Formula & Space group & Functional & Result & experimental value \\
\hline
monoclinic Eu2SiO4 & P2_1, No. 4 & DFT (PBE) & volume 15.4 Å³/atom & Eu2SiO4 (Pnma): volume 14.10 Å³/atom (diffraction) \\
Rb3TlF6 & P21/c & r2SCAN meta-GGA & total magnetic moment per atom 0.00 Bohr magnetons per atom & - \\